According to DFT (r2SCAN), the (010) surface of Mg<sub>2</sub>CdS<sub>3</sub> [Fdd2, No. 43] has a surface energy of 0.58 J/m2.
According to hybrid DFT (HSE06), B<sub>3</sub>Se<sub>2</sub>S [C2/m, No. 12] has a calculated band gap of 3.40 eV.
At the DFT (PBEsol) level, CsMgMnSbO6 [P-1] shows a density of 4.75 g/cm³ and an energy above competing phases of 10 meV/atom.
According to DFT (r2SCAN), the (211) surface of Mg<sub>4</sub>Rh<sub>6</sub>PtAs<sub>6</sub> [Im-3m, No. 229] has a surface energy of 1.15 J/m2.
At the DFT (r2SCAN) level, orthorhombic BaEuWO₅ [Pnma] (remark: the magnetic order is undecided) shows a net moment of 0.88 μB/atom.
At the DFT (r2SCAN) level, MoRe2Al [Fm-3m] shows a shear modulus of 114 GPa and a Young's modulus of 302 GPa.
According to DFT (r2SCAN), Be<sub>2</sub>TeSe [Pna2<sub>1</sub>, No. 33] has an electronic permittivity by r2SCAN of 6.30.
According to DFT (r2SCAN), Mn3Ir2Sb3 [Imm2] (elements: metals) has an energy of the cheapest swap of two unlike atoms of 1.49 eV.
According to optB86b-vdW, Ge<sub>2</sub>Sb [R-3m, No. 166] (spin-unpolarized) has a volume of 27.3 Å³/atom.
At the the study of adsorption in HSE06 (starting from r2SCAN's structures) level, the (102) surface of SmZnAsO [P4/nmm, No. 129] shows an adsorption energy of CO by HSE06 of -0.31 eV.
At the DFT (r2SCAN) level, the (1-10) surface of Y<sub>6</sub>HfTcSi<sub>8</sub>O<sub>28</sub> [P1, No. 1] shows a surface energy of 1.08 J/m2.
At the hybrid DFT (HSE06) level, Cu2TiO3 [Fd-3m] shows a calculated band gap of 1.10 eV.
At the hybrid DFT (HSE06) level, Tm2Ti2O7 [Fd-3m] (remark: 4f levels left out) shows a calculated least direct gap of 4.52 eV.
According to r2SCAN+rVV10, KGaSe2 [I-4m2] has a bulk modulus of 39 GPa.
At the r2SCAN+rVV10 level, the (102) surface of Be<sub>5</sub>Sb<sub>2</sub>Te<sub>4</sub> [I4<sub>1</sub>/amd, No. 141] (remark: may be polar) shows a surface energy of 0.70 J/m2.
According to hybrid DFT (HSE06), AgAs<sub>2</sub>O<sub>6</sub> [C2/m, No. 12] has a calculated least direct gap of 2.06 eV.
According to DFT (r2SCAN), the (0001) surface of CuSc<sub>3</sub>SiS<sub>7</sub> [R-3, No. 148] has an ionization energy of 6.03 eV.
At the DFT (r2SCAN) level, Lu<sub>15</sub>W<sub>8</sub>TcO<sub>48</sub> [P2, No. 3] shows a calculated band gap of 0.84 eV.
At the DFT (r2SCAN) level, AuBeAl [F-43m, No. 216] shows a shear modulus of 17.8 GPa and a Young's modulus of 50.8 GPa.
According to DFT (r2SCAN), Ba<sub>2</sub>Ca(BO<sub>3</sub>)<sub>2</sub> [C2/m, No. 12] has a volume of 13.8 Å³/atom. Experiment gives it a volume of 13.76 Å³/atom (diffraction).
At the DFT (r2SCAN) level, MnFe<sub>5</sub>Co<sub>6</sub> [Immm, No. 71] shows a shear modulus of 124 GPa and a Young's modulus of 308 GPa.
According to the study of a defect (r2SCAN, against HSE06's band edges), an O vacancy (V<sub>O</sub>) in CaTa<sub>2</sub>O<sub>6</sub> (calcium metatantalate) [Pnma, No. 62] has a mid-gap formation energy of an O vacancy at the oxygen-poor limit of -1.19 eV.
At the DFT (r2SCAN) level, BaLaTi<sub>2</sub>N<sub>4</sub> [P4/nmm, No. 129] shows a surface energy of the lowest termination of the easiest face of 0.26 J/m² and a work function of the lowest termination of the easiest face of 2.66 eV.
According to DFT (r2SCAN), the (110) surface of CsGeOF [Pna21] has an ionization energy of 2.93 eV.
According to DFT (r2SCAN), NiCo7Sn11Sb2Te11 [P-1] has a volume of 24.0 Å³/atom.
At the DFT (PBEsol) level, Ba4La2Cu5TaO14 [P4/mbm] shows a density of 7.04 g/cm³, an energy above competing phases of -2 meV/atom and a states at Fermi level of 0.26 per eV per atom.
At the DFT (PBEsol) level, Nd<sub>3</sub>SbTe<sub>3</sub> [P2<sub>1</sub>3, No. 198] shows a shear modulus of 38 GPa and a Young's modulus of 94 GPa.
At the DFT (r2SCAN) level, Sc<sub>24</sub>Mg<sub>8</sub>B<sub>32</sub>F<sub>3</sub> [P3m1, No. 156] shows a bulk modulus of 111 GPa.
According to DFT (r2SCAN), BaAg<sub>2</sub>GeS<sub>4</sub> [I222, No. 23] has an electronic permittivity by r2SCAN of 6.04.
According to DFT (r2SCAN), ZnSc<sub>3</sub>GaAl<sub>2</sub>O<sub>10</sub> [P2<sub>1</sub>/c, No. 14] has a net moment of 0.00 μB/atom.
According to r2SCAN+rVV10, Mg<sub>4</sub>Zn<sub>4</sub>P<sub>12</sub>ON<sub>24</sub> [R3m, No. 160] has a net moment of 0.00 μB/atom.
According to hybrid DFT (HSE06), NaAg<sub>2</sub>Mg<sub>2</sub>Ga<sub>3</sub>S<sub>8</sub> [P2, No. 3] has a calculated least direct gap of 2.85 eV, a calculated band gap with spin-orbit coupling of 2.76 eV, a density of 3.50 g/cm³ and an energy above competing phases of 20 meV/atom.